A disordered solid solution of Mo(S₀.₂₄₃Se₀.₇₅₇)₂ (R3m, #160) was studied in r2SCAN+rVV10, where its cell volume per atom equals 20.1 A^3/atom.
Within r2SCAN, a disordered solid solution of GdAl₀.₈₇₅Ga₀.₁₂₅O₃ (Pnma, #62) is found to have a cell volume per atom of 10.5 A^3/atom.
A disordered solid solution of Cu₀.₄₉₂Rh₀.₅₀₈ (Fm3̄m, #225) was studied in r2SCAN, where its cell volume per atom equals 12.8 A^3/atom.
Within r2SCAN+U, a disordered solid solution of LuV₀.₇₅Mn₀.₂₅O₃ (Pnma, #62) is found to have a cell volume per atom of 11.0 A^3/atom.
Within r2SCAN, a disordered solid solution of Ba₂Sn₀.₅Zr₀.₅O₄ (I4/mmm, #139) is found to have a cell volume per atom of 16.7 A^3/atom.
Within r2SCAN, a random alloy of LaCu0.875Ga0.125O3 (R-3c) is found to have a cell volume per atom of 11.5 A^3/atom.
YCrI6 (C2) was studied in r2SCAN+U+rVV10, where its cell volume per atom equals 38.6 A^3/atom.
A disordered solid solution of Cu₀.₂₅Ag₀.₇₅InTe₂ (I4̄2d, #122) was studied in r2SCAN+rVV10, where its cell volume per atom equals 32.5 A^3/atom.
Within r2SCAN+rVV10, monoclinic TaNaOCl₄ (C2, #5) is found to have a cell volume per atom of 22.2 A^3/atom.
Measurements on Ba2MnB6O12 (R-3) find a volume of 11.78 Å³/atom (diffraction). Ba2MnB6O12 (R-3) was studied in r2SCAN+U, where its cell volume per atom equals 11.8 A^3/atom.
A disordered solid solution of Mo₃Si₀.₂₅Ga₀.₇₅ (Pm3̄n, #223) was studied in r2SCAN, where its cell volume per atom equals 14.9 A^3/atom.
Within r2SCAN, monoclinic V₂Zr₂C₃ (C2/m, #12) is found to have a cell volume per atom of 12.4 A^3/atom.